rev-vdW-DF2 gives trigonal Pt2S10Sn2V (P-3m1, trigonal) (in the unit cell of VSn2Pt2Se10) a magnetic moment of 0.07 μB/atom.

GGA-PBEsol predicts that CrHf2NbN4 (I-4m2) (on the lattice of CrTi2NbN4) has a magnetic moment of 0.30 μB/atom.

r²SCAN gives rhombohedral AlTiW6 (R-3m, rhombohedral) an elastic constant C33 of 430.5 GPa, an elastic constant C44 of 81.88 GPa, a Poisson's ratio (Hill average) of 0.337, a longitudinal speed of sound in a polycrystal of 4.971 km/s, a transverse speed of sound in a polycrystal of 2.463 km/s and an elastic Debye temperature of 328.8 K.

GFN1-xTB (tight binding) gives orthorhombic Pb4Se2SnTe3 (Imm2, orthorhombic) (+4.5% (010) biaxial strain) a volume of 29.9 Å³/atom.

WC gives Tl2SnI6 (Fm-3m) a theoretical band gap of 0.00 eV.

GGA-PBEsol gives orthorhombic Ga5Zn (Cmmm, orthorhombic) a density of states within about 0.2 eV of the Fermi level of 0.346 states/eV per atom.

r²SCAN predicts that hexagonal B3ReU (P6_3/mmc, hexagonal) (+1.2% (0001) biaxial strain) has a lattice constant a of 5.122 Å, a lattice constant c of 5.068 Å, a density of 13.17 g/cm³, a mean distance to the nearest neighbour of 2.029 Å, a shortest distance from U to its first shell of neighbours of 2.605 Å and a longest distance from U to its first shell of neighbours of 2.725 Å. In the lab, unstrained B3ReU (P63/mmc) shows a = 5.083, c = 5.095 Å (diffraction).

PET-OMat-S (machine-learned potential) predicts that monoclinic S2Se2Sn7Te3 (C2/m, monoclinic) has a bulk modulus of 40 GPa.

LDA predicts that rhombohedral CdTe (R-3m, rhombohedral) has a volume of 30.0 Å³/atom. In experiments on CdTe (F-43m), the volume is 34.01 Å³/atom (diffraction).

HSE06@PBE gives orthorhombic Ba2BiO6Ta (Pmm2, orthorhombic) (-2% uniaxial strain parallel to [010]) a theoretical band gap of 3.00 eV. Experiment gives Ba2BiO6Ta (R-3) a band gap of 3.2 eV (film, 40 nm, optical absorption).

PBEsol+D3(BJ) gives triclinic AsCd2GeP3Si (P1, triclinic) (remark: doubtful: it includes the strain energy of another functional's geometry) a formation energy of -0.06 eV/atom.

GGA-PBEsol predicts that α-AgGaO2 (R-3m, rhombohedral) (+0.75% (0001) biaxial strain) has an energy relative to the unstrained cell of 1.046 meV/atom and a mean in-plane stress, positive in tension of 2.184 GPa.

LDA gives cubic Cd3S4Zn (P-43m, cubic) a hole mass (harmonic mean over directions) of 0.277 m_e.

rSCAN predicts that cubic GaLiPtZr (F-43m, cubic) has an onset of strong absorption (10 per μm) of 2.058 eV, a reflectance at 589 nm of 52.43 %, a refractive index at 589 nm of 6.176, an extinction coefficient at 589 nm of 0.658, a refractive index at 193 nm of 1.355 and an extinction coefficient at 193 nm of 2.888.

r2SCAN+D3(BJ) predicts that trigonal Br2GePr2 (P-3m1, trigonal) has a volume of 32.2 Å³/atom.

SevenNet-l3i5 (machine-learned potential) gives orthorhombic Ge3Si4Sn (Pmm2, orthorhombic) (+1.5% (010) biaxial strain) an energy relative to the unstrained cell of 3.738 meV/atom and a mean in-plane stress, positive in tension of 1.690 GPa.